Computed values

We ran G₀W₀@HSE06 on BiCdS2Cl [Pnma, No. 62] and found that its lowest direct HSE06+G0W0 bandgap is 3.16 eV and its minimum direct gap minus fundamental gap (G0W0 on HSE06) is 0.00 eV.
We ran G₀W₀@HSE06 on spinel Lu2CdSe4 (start: HSE06) and found that its lowest direct HSE06+G0W0 bandgap is 2.20 eV and its minimum direct gap minus fundamental gap (G0W0 on HSE06) is 0.00 eV.
We ran G₀W₀@HSE06 on BaSe2 [C2/c, No. 15] and found that its lowest direct HSE06+G0W0 bandgap is 2.52 eV and its minimum direct gap minus fundamental gap (G0W0 on HSE06) is 0.06 eV.
When K2PdBrF3 [Pma2, No. 28] is calculated with G₀W₀@HSE06, the lowest direct HSE06+G0W0 bandgap is 5.33 eV and the minimum direct gap minus fundamental gap (G0W0 on HSE06) is 0.00 eV.
When TlIO4 [I4_1/a, No. 88] is calculated with G₀W₀@HSE06, the lowest direct HSE06+G0W0 bandgap is 4.82 eV and the minimum direct gap minus fundamental gap (G0W0 on HSE06) is 0.11 eV.
When CsSrAs [P4/nmm, No. 129] (start: HSE06) is calculated with G₀W₀@HSE06, the lowest direct HSE06+G0W0 bandgap is 2.48 eV and the minimum direct gap minus fundamental gap (G0W0 on HSE06) is 0.17 eV.
When cubic perovskite CsCdBr3 (start: HSE06) is calculated with G₀W₀@HSE06, the lowest direct HSE06+G0W0 bandgap is 3.77 eV and the minimum direct gap minus fundamental gap (G0W0 on HSE06) is 0.66 eV. In experiments on CsCdBr3 (P63/mmc), the optical gap is 4.1 eV (experimental value quoted from earlier work).
We ran G₀W₀@HSE06 on RbHS [P4/nmm, No. 129] (start: HSE06) and found that its lowest direct HSE06+G0W0 bandgap is 6.15 eV and its minimum direct gap minus fundamental gap (G0W0 on HSE06) is 0.29 eV.